First-principles data

compound	symmetry	functional	result	experimental value
W	-	r2SCAN	DOS near E_F (about ±0.2 eV) 0.392 states/eV per atom; average v_F 8.519 10⁵ m/s; Voigt–Reuss–Hill shear modulus 160.5 GPa; aggregate Young's modulus Y (VRH) 412.5 GPa; c11 552.0 GPa; c12 204.3 GPa	shear modulus = 150 GPa, Young's modulus = 407 GPa (wire), C11 = 522.4 GPa (single crystal, 300 K), C12 = 203 GPa (bcc, single crystal)
Mg3MnAl9Si5	P-62m	PBE	largest single-site spin moment (m_max) 0.000 μ_B	-